DFT results

- BiSb₅Se₉, free-standing 2D crystal: GGA-PBEsol calculated minimum direct energy gap 0.833 eV
- trigonal Al₃YLa₂O₉ (space group P3̄m1), +0.8% uniaxial strain along [11-20]: AM05 calculated minimum direct energy gap 3.373 eV
- tetragonal Sn₂KBr₅ (space group I4/mcm): GGA-PBEsol calculated minimum direct energy gap 2.419 eV
- α-SnSe (space group Pnma), +0.75% shear strain between [001] and [100]: mBJ calculated minimum direct energy gap 1.068 eV; vs expt.: unstrained SnSe (orthorhombic (GeS-type, Pnma)): smallest direct gap = 1.07 eV (single crystal, 20 K, photoreflectance)
- hexagonal YSeH (space group P6̄m2): GW (G0W0 from LDA) calculated minimum direct energy gap 2.882 eV
- monoclinic PtZrS₄ (space group P2/m), -4.5% uniaxial strain along [010], other dimensions held: LDA calculated minimum direct energy gap 0.497 eV
- β-cristobalite silica (space group I4̄2d), +1% biaxial strain in the (001) plane, other dimensions held: HSE06@PBE calculated minimum direct energy gap 7.468 eV; vs expt.: unstrained SiO2 (P42/mnm): optical gap = 8.75 eV (single crystal, 290 K, optical absorption threshold)
- rhombohedral ordered KTa₀.₅Nb₀.₅O₃ (space group R3m): HSE06@PBE calculated minimum direct energy gap 3.854 eV
- tetragonal ordered Cd₀.₂Mg₀.₈O (space group I4̄m2), -0.8% biaxial strain in the (001) plane: r²SCAN calculated minimum direct energy gap 2.339 eV
- monoclinic AgPS₃ (space group C2/m): HSE calculated minimum direct energy gap 2.744 eV
- rhombohedral Mo₂V₂O₁₁ (space group R3̄m): HSEsol calculated minimum direct energy gap 1.689 eV
- Li8SiGeO8 (space group Amm2): PBEsol0 calculated minimum direct energy gap 6.977 eV